SrPbHf2O6 in Imm2
functional: r2SCAN
CBM effective mass: 0.49 m0

Al2Se5 in I4/m
functional: HSE06
calculated bandgap energy: 2.38 eV

AsGe2Li2P in Pm
functional: HSE06
volume: 19.5 Å3/atom

Mo2Nb4Ta3 in P-3m1
functional: PBEsol
DOS within ~0.2 eV of EF: 1.005 states/eV per atom

Ge5Se6 in C2/m
functional: HSE06
DOS within ~0.4 eV of EF: 0.360 states/eV per atom

NbNi2Ta3W6 in Immm, with the lattice vectors of Ta3W6NbMo2
functional: PET-OMat-S (machine-learned potential)
remark: without LO-TO splitting
maximum zone-center phonon frequency (no LO-TO splitting): 233 cm^-1

BiRhI6 in C2, -2.25% uniaxial strain along [100], other dimensions held
functional: HSE06+D3(BJ)
remark: without LO-TO splitting
maximum zone-center phonon frequency (no LO-TO splitting): 217 cm^-1

Sc2Se in P4/nmm, with the lattice vectors of Sc2S
functional: HSE03
frequency of the lowest Γ-point optical mode (negative values denote imaginary frequencies): 98.25 cm^-1

Al3As2In4Sb5 in R3m, +2% [0001] uniaxial strain
functional: HISS
calculated bandgap energy: 0.39 eV

GeHf2O8Ti in Cmmm
functional: N12
E_form: -2.87 eV atom⁻¹

gadolinium pyrosilicate in C2/m, 10 GPa
functional: HSE06
volume: 12.6 Å3/atom
measured: Gd2Si2O7 (P-1) at ambient pressure: volume 12.29 Å³/atom (diffraction)

PS3Tl3 in R3m
functional: PBEsol
frequency of the lowest Γ-point optical mode (negative values denote imaginary frequencies): 17.75 cm^-1

MgPt2Ta in P4/mmm
functional: HSE06
frequency of the lowest Γ-point optical mode (negative values denote imaginary frequencies): 89.18 cm^-1

AgCuGa2O4 in P-6m2
functional: mBEEF
volume: 11.6 Å3/atom

BCaNPt in P4/nmm, with the lattice vectors of CaNiBN
functional: LDA
DOS within ~0.2 eV of EF: 0.107 states/eV per atom

Be2Pb5S4Se3 in R3m
functional: PET-OMat-S (machine-learned potential)
remark: doubtful: it relaxed to a cell whose proportions differ from the given one's by over 8%; without LO-TO splitting
maximum zone-center phonon frequency (no LO-TO splitting): 441 cm^-1